Simulation summary

| crystal | space group | system | functional | remark | result | experiment |
|---|---|---|---|---|---|---|
| HfZrMg2N4 | P2/m, #10 | - | rVV10 | doubtful | electron effective mass 0.36 m_e | - |
| Ga2Rh4CrAl | P4/mmm, #123 | at 6 GPa | r2SCAN meta-GGA | - | volume 13 Å³/atom | - |
| Ni3CoBaO8 | R-3m, #166 | on the lattice of CaCoNi3O8 | DFT (PBEsol) | - | B0 166 GPa | - |
| CuLaSrS3 | Cmcm, #63 | - | r2SCAN meta-GGA | - | volume 24 Å³/atom | - |
| TlKCl2 | R-3m, #166 | - | HSE06 hybrid DFT | - | ρ 3.920 g/cm3; mean nearest-neighbor separation 3.198 Å; lattice parameter along the a axis 4.542 Å; lattice constant c 22.36 Å; mean Cl-site bond distance (CN = 6) 3.218 Å | - |
| CdUSr2O6 | Fm-3m, #225 | - | PBEsol+U | - | volume 15 Å³/atom | - |
| C4H8N10O8 | P-1, #2 | -1.5% biaxial strain in the (001) plane | rVV10 | - | theoretical Eg^dir 2.578 eV | - |
| K2NiF4-type Ca2SiO4 | I4/mmm, #139 | at 16 GPa | rMS-RPBEl | - | volume 10 Å³/atom | Ca2SiO4 (P21/c) at ambient pressure: volume 12.38 Å³/atom (diffraction) |
| Pd3MnZr4 | P4/mmm, #123 | - | PET-OMat-S (machine-learned potential) | without LO-TO splitting | maximum zone-center phonon frequency (no LO-TO splitting) 229 1/cm | - |
| Cu8Cd | I4/mmm, #139 | - | r2SCAN meta-GGA | - | single-crystal elastic constant C33 175.6 GPa; single-crystal elastic constant C44 74.33 GPa; Voigt-Reuss-Hill Poisson ratio ν_VRH 0.355; polycrystalline longitudinal elastic wave velocity vl 4.718 km/s; speed of sound (shear waves, polycrystal) 2.237 km/s; Debye temperature from elastic constants 323.9 K | - |
| Np2S5 | P42/nmc | - | HSE06 hybrid DFT | doubtful: the k-mesh, or the interpolation on it, may be too coarse | maximum site-projected spin moment 2.925 μB | - |
| ordered Ga0.5Al0.5As | P6_3mc, #186 | - | HSE06+D3(BJ) | - | theoretical energy gap 0.0 eV | - |
| TaNbO5 | Cm | +3% shear strain between [001] and [010] | HSE06 hybrid DFT | - | theoretical energy gap 4.4 eV | - |
| Hg2Be2S3Te | P4mm | - | DFT (PBEsol) | - | volume 20 Å³/atom | - |
| ordered In0.25Ga0.75N | R3m, #160 | +1.5% shear strain between [0001] and [1-100] | r2SCAN meta-GGA | - | electron effective mass 0.12 m_e | - |
| ZrSc8P6 | R-3, #148 | at 1.5 GPa | DFT (PBEsol) | - | mean density of states in a window of roughly ±0.4 eV centred on EF 0.469 states/eV per atom | - |
| VFe6Ni7 | P4/mmm | - | BEEF-vdW | doubtful: it includes the strain energy of another functional's geometry | enthalpy of formation -0.1 eV per atom | - |
| ordered Sc0.75Al0.25N | P2_1/m, #11 | - | optB88-vdW | - | total-energy difference E − E(ordered P2/m) -21.99 meV per atom | - |
| CdHgS2 | R3m | +1.5% biaxial strain in the (10-10) plane | DFT (PBEsol) | doubtful: the gap is so narrow that the bands may be crossed or inverted | theoretical Eg^dir 0.029 eV | - |
| Rh8Cu | I4/mmm | +1.5% shear strain between [001] and [100] | GFN1-xTB (tight binding) | - | strain energy Es 0.500 meV per atom; τ 0.811 GPa | - |
| LiPd2Mn | Fm-3m, #225 | - | r2SCAN meta-GGA | - | mean density of states in a window of roughly ±0.2 eV centred on EF 0.221 states/eV per atom; mean Fermi speed 9.181 10⁵ m/s; near-EF spin polarization -4.65 %; maximum site-projected spin moment 4.050 μB | - |
| Tl3AsSe3 | R3m, #160 | +2.25% uniaxial strain along [1-100], other dimensions held | GW (G0W0 from PBEsol) | - | theoretical energy gap 0.9 eV | unstrained Tl3AsSe3 (R3m): band gap 1.3 eV |
| LiK2Rb3P2 | R-3m, #166 | - | HSE06 hybrid DFT | - | single-crystal elastic constant C33 37.46 GPa; single-crystal elastic constant C44 4.28 GPa; Voigt-Reuss-Hill Poisson ratio ν_VRH 0.295; polycrystalline longitudinal elastic wave velocity vl 3.208 km/s; speed of sound (shear waves, polycrystal) 1.728 km/s; Debye temperature from elastic constants 180.1 K | - |
| Y2LaB6 | R-3m, #166 | +2% biaxial strain in the (0001) plane | r2SCAN meta-GGA | - | lattice parameter along the a axis 5.910 Å; lattice constant c 11.83 Å; ρ 5.313 g/cm3; mean nearest-neighbor separation 2.124 Å; minimum first-shell coordination distance d_min of Y 2.763 Å; maximum distance from Y to its first-shell neighbors 2.765 Å | - |
| Na2CsPSe4 | I-42m, #121 | - | DFT (PBEsol) | - | G_VRH 7.40 GPa; Hill-averaged Young's modulus 19.78 GPa; single-crystal elastic constant C11 41.00 GPa; single-crystal elastic constant C12 18.14 GPa; single-crystal elastic constant C13 11.67 GPa | - |
| MnTaGe | P-62m, #189 | - | DFT (PBEsol) | - | mean density of states in a window of roughly ±0.2 eV centred on EF 0.592 states/eV per atom; near-EF spin polarization 34.65 %; maximum site-projected spin moment 0.756 μB | - |
| Ti4N2O5 | I4cm, #108 | - | HSE06 hybrid DFT | - | enthalpy of formation -2.6 eV per atom | - |
| γ-GeSe | P6_3mc, #186 | - | BEEF-vdW | doubtful: it relaxed to a cell whose proportions differ from the given one's by over 8% | G_VRH 11.47 GPa; Hill-averaged Young's modulus 28.84 GPa; single-crystal elastic constant C11 79.91 GPa; single-crystal elastic constant C12 25.56 GPa; single-crystal elastic constant C13 4.64 GPa | - |
| brookite TiO2 | Pbca | +4.5% shear strain between [010] and [001] | CHGNet 0.3.0 (machine-learned potential) | - | strain energy Es 3.805 meV per atom; τ 2.595 GPa | - |
| IrAsTe | Pmn2_1, #31 | - | DFT (PBEsol) | - | G_VRH 82.59 GPa; Hill-averaged Young's modulus 209.0 GPa; Voigt-Reuss-Hill Poisson ratio ν_VRH 0.265; polycrystalline longitudinal elastic wave velocity vl 4.907 km/s; speed of sound (shear waves, polycrystal) 2.774 km/s; Debye temperature from elastic constants 336.4 K | - |
| Ga6NP5 | P3m1 | +1% biaxial strain in the (0001) plane | sX-LDA | doubtful: the gap is so narrow that the bands may be crossed or inverted | theoretical energy gap 0.1 eV | - |
| FeRuBi2O6 | P4/mmm, #123 | at 10 GPa | OFR2 | - | mean density of states in a window of roughly ±0.2 eV centred on EF 0.402 states/eV per atom; near-EF spin polarization -57.43 %; maximum site-projected spin moment 3.413 μB | - |